DFT results

InGa<sub>2</sub>Al<sub>4</sub>P<sub>7</sub> [Imm2, orthorhombic], neutral Ga vacancy (site 1 of 2), supercell size: 28 atoms
functional: HSE06
calculated widest gap near the Fermi level: 0.982 eV
calculated gap between filled and empty levels: 0.000 eV

Pt<sub>3</sub>SeS<sub>5</sub>, 2D slab
functional: rev-vdW-DF2
calculated widest gap near the Fermi level: 1.658 eV
calculated gap between filled and empty levels: 1.658 eV

copper(I) tetracyanoborate (CuBC<sub>4</sub>N<sub>4</sub>) [P-43m, cubic], Pt on the Cu site, 1 in every 4 substituted
functional: HSE06
remark: doubtful
calculated widest gap near the Fermi level: 2.974 eV

BaMnZnSe3 [Cmcm], S substituting for Se (6-fold site), 1 in 18
functional: r2SCAN
remark: not the ground state
calculated widest gap near the Fermi level: 1.322 eV
calculated gap between filled and empty levels: 1.322 eV

La<sub>3</sub>Ga<sub>5</sub>SnO<sub>14</sub> [P321, trigonal]
functional: TPSSh
calculated widest gap near the Fermi level: 4.595 eV
calculated gap between filled and empty levels: 4.595 eV
experimental value: band gap 4.6 eV (UV-vis absorption edge)

Hf2Sn2S5Se3 [Pm], As substituting for S (site 2 of 5), 1 in 10
functional: r²SCAN+D3(BJ)
calculated widest gap near the Fermi level: 0.255 eV
calculated gap between filled and empty levels: 0.000 eV

HPbSeBr [C2/m, monoclinic], Te on the Br site, 1 in every 6 substituted
functional: DD-RSH-CAM
calculated widest gap near the Fermi level: 1.721 eV
calculated gap between filled and empty levels: 0.000 eV
net spin moment of the cell: 1 μB
largest spin moment on one atom: 0.407 μB

strontium dioxide (SrO<sub>2</sub>) [Cmcm, orthorhombic], Rb on the Sr site, 1 in every 12 substituted
functional: HSE06
calculated widest gap near the Fermi level: 2.893 eV
calculated gap between filled and empty levels: 1.522 eV
net spin moment of the cell: 1 μB
largest spin moment on one atom: 0.343 μB

Ag<sub>2</sub>SnSe<sub>3</sub> [Cm, monoclinic]
functional: HISS
calculated widest gap near the Fermi level: 1.239 eV
calculated gap between filled and empty levels: 1.239 eV
experimental value: Ag2SnSe3 (phase not stated): band gap 0.81 eV (293 K, photoelectric gap, photoconductivity)

MnNiF<sub>6</sub> [R-3, rhombohedral], Ti on the Mn site, 1 in every 4 substituted
functional: PBEsol
calculated widest gap near the Fermi level: 0.894 eV
calculated gap between filled and empty levels: 0.894 eV

CaAlB<sub>3</sub>O<sub>7</sub> [Cmme, orthorhombic]
functional: GW (G₀W₀@r²SCAN)
calculated widest gap near the Fermi level: 8.170 eV
calculated gap between filled and empty levels: 8.170 eV

Sr<sub>2</sub>FeAs<sub>2</sub>O<sub>6</sub> [C2/m, monoclinic], neutral Sr vacancy, supercell size: 33 atoms
functional: PBEsol
calculated widest gap near the Fermi level: 0.523 eV
calculated gap between filled and empty levels: 0.050 eV

BaSr<sub>3</sub>S<sub>4</sub> [Cmmm, orthorhombic]
functional: vdW-DF2
calculated widest gap near the Fermi level: 2.409 eV
calculated gap between filled and empty levels: 2.409 eV

In<sub>6</sub>TeS<sub>2</sub>Se<sub>3</sub> [P3m1, trigonal], P on the S site (site 1 of 2), doped with 12.5% phosphorus
functional: DD-RSH-CAM
calculated widest gap near the Fermi level: 0.557 eV
calculated gap between filled and empty levels: 0.327 eV
net spin moment of the cell: 1 μB
largest spin moment on one atom: 0.347 μB

Al<sub>5</sub>N<sub>3</sub>O<sub>3</sub> [Pmm2, orthorhombic], neutral O vacancy (2-fold site), supercell size: 44 atoms
functional: TM
calculated widest gap near the Fermi level: 2.523 eV
calculated gap between filled and empty levels: 2.523 eV

NaCu<sub>2</sub>H<sub>2</sub>Se<sub>2</sub>O<sub>10</sub> [C2/m, monoclinic]
functional: PBEsol
calculated widest gap near the Fermi level: 1.108 eV
calculated gap between filled and empty levels: 0.000 eV

InGa<sub>6</sub>As<sub>4</sub>Sb<sub>3</sub> [P1, triclinic]
functional: PBE0+SOC
calculated widest gap near the Fermi level: 0.953 eV
calculated gap between filled and empty levels: 0.953 eV

HfSiO4 [I41/amd], Na substituting for Hf, 1 in 6
functional: r²SCAN0
calculated widest gap near the Fermi level: 4.329 eV
calculated gap between filled and empty levels: 0.000 eV
net spin moment of the cell: 3 μB
largest spin moment on one atom: 0.455 μB
experimental value: undoped HfSiO4 (amorphous): band gap 6.0 eV

Mg<sub>3</sub>Sn<sub>2</sub>ZnO<sub>6</sub> [Pm, monoclinic], neutral O vacancy (next to 1 Mg and 3 Sn), supercell size: 24 atoms
functional: vdW-DF2
remark: doubtful
calculated widest gap near the Fermi level: 0.597 eV

In<sub>3</sub>Ga<sub>5</sub>Se<sub>6</sub>S<sub>2</sub> [P3m1, trigonal], neutral Li in an interstitial position, supercell size: 48 atoms
functional: r²SCAN+rVV10
calculated widest gap near the Fermi level: 1.128 eV
calculated gap between filled and empty levels: 0.000 eV

SnGe<sub>2</sub>Si<sub>5</sub> [P-42m, tetragonal], Ga on the Sn site, 1 in every 4 substituted
functional: mBEEF
calculated widest gap near the Fermi level: 0.639 eV
calculated gap between filled and empty levels: 0.000 eV

Zn<sub>2</sub>Cl<sub>3</sub>Br [Pmm2, orthorhombic], Al on the Zn site (next to 2 Br and 2 Cl), 1 in every 8 substituted
functional: rVV10
calculated widest gap near the Fermi level: 2.582 eV
calculated gap between filled and empty levels: 0.000 eV

Ni<sub>2</sub>Mo<sub>3</sub>O<sub>8</sub> [P6<sub>3</sub>mc, hexagonal]
functional: HSE06
calculated widest gap near the Fermi level: 2.845 eV
calculated gap between filled and empty levels: 2.845 eV
largest spin moment on one atom: 1.746 μB
experimental value: band gap 1.7 eV (polar hexagonal A2Mo3O8 (kamiokite type), single crystal, optical transmittance), ordered moment 1.47 μB (hexagonal, polar honeycomb M2Mo3O8 type, single crystal, for Ni, 2 K, single-crystal neutron diffraction)

CsCu<sub>2</sub>Cl<sub>2</sub>I [P2<sub>1</sub>/m, monoclinic]
functional: r2SCAN
calculated widest gap near the Fermi level: 2.473 eV
calculated gap between filled and empty levels: 2.473 eV